{"compound": "zabuyelite (dilithium carbonate)", "system": "-2.25% isotropic strain within the (100) plane", "method": "DFT-PBE", "wavenumber of the lowest-lying optical phonon at the Brillouin zone centre (negative if imaginary) [cm^-1]": 102.0, "mean electronic dielectric constant ε_∞": 2.419, "n_avg (long-wavelength limit, mean over directions)": 1.555, "expt.": "unstrained Li2CO3 (monoclinic, C2/c): refractive index 1.43 (at 589 nm, lower of two listed values)"}
{"compound": "O6RuSr2Ti", "space_group": "I4/m, tetragonal", "system": "-0.5% isotropic strain within the (100) plane", "method": "DFT-PBE", "atomic volume [Å³ per atom]": 12.2}
{"compound": "InAlAsN", "space_group": "Pmm2", "method": "DFT-PBE", "atomic volume [Å³ per atom]": 18.8}
{"compound": "AsGaInSb", "space_group": "R3m, rhombohedral", "system": "-4.5% isotropic strain within the (0001) plane", "method": "PET-MAD-S 1.6 (machine-learned potential)", "strain energy [meV per atom]": 37.51, "direction-averaged in-plane stress σ_ip (positive for tension) [GPa]": -4.870}
{"compound": "CoMo2", "space_group": "Fm-3m, cubic", "system": "under 1.5 GPa", "method": "EAM (force field)", "atomic volume [Å³ per atom]": 17.0}
{"compound": "TiBr4 (titanium(IV) bromide)", "space_group": "C2/c, monoclinic", "system": "+1.2% isotropic strain within the (001) plane", "method": "r2SCAN+D3(BJ)", "strain energy [meV per atom]": 0.316, "direction-averaged in-plane stress σ_ip (positive for tension) [GPa]": 0.266}
{"compound": "hexagonal-diamond germanium", "method": "DFT-PBEsol", "remark": "without LO-TO splitting", "ω_max(Γ) [cm^-1]": 286, "expt.": "highest zone-centre phonon 299 cm⁻¹ (4-layer polytype, powder, Raman)"}
{"compound": "rhombohedral tetraaluminium tricarbide", "space_group": "R-3m, rhombohedral", "system": "+1.5% isotropic strain within the (0001) plane", "method": "DFT-r2SCAN", "remark": "doubtful", "m_e* [m_0]": 0.35}
{"compound": "Al3In2N6Sc", "space_group": "P31m, trigonal", "method": "DFT (LDA)", "remark": "doubtful: it includes the strain energy of another functional's geometry", "formation energy [eV atom⁻¹]": -1.19}
{"compound": "HgSe2Zn", "space_group": "P3m1, trigonal", "method": "PBE+D3(BJ)", "wavenumber of the lowest-lying optical phonon at the Brillouin zone centre (negative if imaginary) [cm^-1]": 24.66}
{"compound": "AlFeLa2O6", "space_group": "P4/mmm, tetragonal", "method": "DFT-PBEsol", "remark": "doubtful", "net magnetization [μB/atom]": 0.25}
{"compound": "AuGaLi", "space_group": "F-43m, cubic", "system": "same cell size and shape as AuZnGa", "method": "MACE-MPA-0 (machine-learned potential)", "bulk elastic modulus [GPa]": 48}